DFT results

crystal, space group, case, theory, remark, computed smallest direct gap [eV], experiment
Tl2TeCl6, "Fm-3m, no. 225", under uniaxial strain of -2% in the [001] direction, GLLB-SC, -, 3.685, -
InGaN2, P3m1, +1.5% biaxial strain in the (0001) plane, r2SCAN, -, 0.647, "In0.5Ga0.5N (alloy, wurtzite, P63mc): band gap 1.75 eV (film, 295 K, optical absorption)"
Cu2GeO2, C2/c, -, PBE, -, 1.258, -
Cd2SeTe, P3m1, -, HSE06@PBE, -, 1.002, -
zirconium titanium oxide Zr2TiO6, "P-3m1, no. 164", -, HSEsol, -, 3.618, -
SiGe, R-3m, -1.5% biaxial strain in the (11-20) plane, GW (G0W0@PBE), -, 1.438, -
indium gallium aluminum nitride InGa2Al3N6, "Cm, no. 8", -, PBE+D3, -, 2.024, -
SnGeSi2O8, "C2, no. 5", "(001)-plane biaxial strain: +3%, cell clamped out of plane", LDA, -, 3.132, -
strontium scandium tantalum oxide Sr2ScTaO6, "Amm2, no. 38", -, r2SCAN, -, 1.895, -
ZrSnO4, Pc, -, GW (G0W0@PBE), -, 4.701, -
Ca3HfTiO7, I4mm, -, PBEsol, -, 2.002, -
silver chloride AgCl, "P6_3mc, no. 186", -, GW (G0W0@PBE), -, 2.518, "AgCl (Fm-3m): smallest direct gap 5.15 eV (single crystal, direct transition at zone centre)"
In2Ga3AlN6, P3m1, -, r2SCAN, -, 0.814, -
ordered In0.125Ga0.875P, "P3m1, no. 156", +1% (0001) biaxial strain, PBE, -, 0.895, -
ordered W0.25Mo0.75Se2, "P-6m2, no. 187", "(0001)-plane biaxial strain: +1.5%, cell clamped out of plane", PBE0@PBE, -, 2.455, -
MgZnNI, "R3m, no. 160", -, HSE06+D3(BJ), -, 0.215, -
zinc-blende ZnS, F-43m, -3.6% biaxial strain in the (001) plane, LDA, -, 2.068, "unstrained ZnS (zinc blende, F-43m): band gap 3.68 eV (direct, bulk)"
B2NP, "P-6m2, no. 187", pressurized to 3 GPa, HSE06@PBE, -, 0.653, -
ordered Sn0.5Si0.5O2, "C2, no. 5", pressurized to 4.5 GPa, PBE0@PBE, -, 5.317, -
Ga2S2Te, "I4_1md, no. 109", pressurized to 4 GPa, GW (G0W0@PBE), -, 2.952, -
Ag2GeO2, "C2/c, no. 15", under uniaxial strain of +1% in the [001] direction, PBE, -, 1.487, -
hexagonal LaBr3, P63/m, +1.2% biaxial strain in the (0001) plane, HSE06, -, 4.506, unstrained LaBr3 (P63/m): band gap 5.9 eV
gallium scandium oxide GaSc3O6, "R-3, no. 148", pressurized to 12 GPa, WC, -, 4.448, -
MoSSe, "P6_3mc, no. 186", -, GFN1-xTB (tight binding), doubtful: it relaxed to a cell whose proportions differ from the given one's by over 8%, 1.270, -
Mg2SiGeO6, Cm, -, PBEsol, -, 3.642, -
Ag2CO3, "P-1, no. 2", -, HSE06@PBE, -, 2.625, -
Ge2Sc2STe4, "Cm, no. 8", -, HSE03, -, 1.467, -
wurtzite CdS, P63mc, -, r2SCAN, -, 1.554, band gap 2.4 eV (bulk)
tetragonal WO3, "P4/nmm, no. 129", -, B3PW91, -, 1.940, "WO3 (P21/c): smallest direct gap 3.5 eV (direct optical gap, photoelectrochemical)"
MgAlGaO4, Imma, -, HSE06@PBE, -, 5.694, -
ZnSiN2, "P3m1, no. 156", under uniaxial strain of -0.5% in the [0001] direction, HSE06@PBE, -, 2.246, -
2H-SiC, P63mc, -, PBE+D4, -, 4.029, "SiC (cubic, F-43m): smallest direct gap 6.0 eV (300 K)"